{"formula": "SnGa2Mn6Si3", "sg": "Cmmm, #65", "xc": "HSE06", "remark": "doubtful: it relaxed to a cell whose proportions differ from the given one's by over 8%", "net magnetic moment μ [μB/atom]": 2.03}
{"formula": "manganese aluminum", "sg": "P4/mmm, #123", "case": "15 GPa", "xc": "WC", "net magnetic moment μ [μB/atom]": 0.88}
{"formula": "Sn3VS7Te", "sg": "P3m1", "case": "on the lattice of Sn3ZrS7Te", "xc": "r2SCAN+D3(BJ)", "net magnetic moment μ [μB/atom]": 0.10}
{"formula": "Cu3Au-type Mn3Ge", "case": "biaxially strained by +2% in the (001) plane", "observed": "unstrained Mn3Ge (D0_22, I4/mmm): saturation moment per atom = 0.23 μB (298 K, composition Mn3.4Ge)", "xc": "HSEsol", "net magnetic moment μ [μB/atom]": 3.18}
{"formula": "CrCdGaF6", "sg": "P312", "xc": "LDA+U", "remark": "doubtful: it relaxed to a cell whose proportions differ from the given one's by over 8%", "net magnetic moment μ [μB/atom]": 0.33}
{"formula": "MoCs2Br6", "sg": "Fm-3m, #225", "xc": "HSE06", "net magnetic moment μ [μB/atom]": 0.22}
{"formula": "RuMn2C6As6", "sg": "P-31m, #162", "xc": "LDA", "net magnetic moment μ [μB/atom]": 0.67}
{"formula": "InAgPdCo", "sg": "Pmmm, #47", "xc": "PBEsol", "remark": "doubtful: it relaxed to a cell whose proportions differ from the given one's by over 8%", "net magnetic moment μ [μB/atom]": 0.26}
{"formula": "InCoIrHf", "sg": "Imm2, #44", "xc": "HSE06", "net magnetic moment μ [μB/atom]": 0.25}
{"formula": "L10 FePt", "sg": "P4/mmm", "case": "+1% uniaxial strain along [100]", "observed": "unstrained FePt (P4/mmm): net moment = 1.7 μB/atom", "xc": "r2SCAN", "net magnetic moment μ [μB/atom]": 1.79}
{"formula": "Co4Fe3Ge", "sg": "P4/mmm, #123", "case": "2 GPa", "xc": "PBEsol+SOC", "net magnetic moment μ [μB/atom]": 1.80}
{"formula": "RuNO2F6", "sg": "Cmmm, #65", "case": "6 GPa", "xc": "optPBE-vdW", "net magnetic moment μ [μB/atom]": 0.30}
{"formula": "AlTiCo2", "sg": "P4/mmm, #123", "observed": "AlTiCo2 (Fm-3m): net moment = 0.185 μB/atom", "xc": "LDA (VWN)", "net magnetic moment μ [μB/atom]": 0.00}
{"formula": "NiMn2Si", "sg": "P4/mmm, #123", "xc": "PBEsol", "net magnetic moment μ [μB/atom]": 0.95}
{"formula": "VCsTe2", "sg": "C2/c, #15", "xc": "r2SCAN+rVV10", "net magnetic moment μ [μB/atom]": 0.50}
{"formula": "Nb2TiCN2", "sg": "P3m1, #156", "xc": "PBEsol", "net magnetic moment μ [μB/atom]": 0.08}
{"formula": "SrMn2As2", "sg": "P-3m1", "case": "on the lattice of SrMn2P2", "xc": "PBEsol+SOC", "net magnetic moment μ [μB/atom]": 0.75}
{"formula": "manganese selenogallate", "sg": "I-42m, #121", "xc": "PBEsol0", "net magnetic moment μ [μB/atom]": 0.00}
{"formula": "SnMnNa2S4", "sg": "I-4, #82", "case": "biaxially strained by +1% in the (001) plane", "xc": "SCAN+rVV10", "net magnetic moment μ [μB/atom]": 0.00}
{"formula": "ZnNiSi", "sg": "Imma, #74", "case": "in the NiZnGa lattice", "xc": "PBEsol", "net magnetic moment μ [μB/atom]": 0.00}
{"formula": "PtCuMnSc", "sg": "F-43m, #216", "xc": "HSE06", "net magnetic moment μ [μB/atom]": 1.14}
{"formula": "AlTiRu", "sg": "I4mm, #107", "case": "sheared by +4.5% between the [110] and [001] axes", "xc": "PBEsol", "net magnetic moment μ [μB/atom]": 0.15}
{"formula": "AuCo2Fe2Ti", "sg": "Imm2, #44", "xc": "rev-vdW-DF2", "remark": "doubtful", "net magnetic moment μ [μB/atom]": 1.06}
{"formula": "In4Co6VMn", "sg": "C2/m, #12", "xc": "PBEsol", "net magnetic moment μ [μB/atom]": 0.52}